Task: estimate the DFT-PBEsol result for orthorhombic tridymite (SiO2) (C2221) (+1.5% uniaxial strain along [010]).
Answer: cell volume per atom 15.6 Å³ per atom
When unstrained SiO2 (C2221) is measured, the volume is 15.08 Å³/atom (diffraction).

Task: estimate the LDA+SOC result for HfSnS4 (P3m1).
Answer: electron band mass 0.56 m_0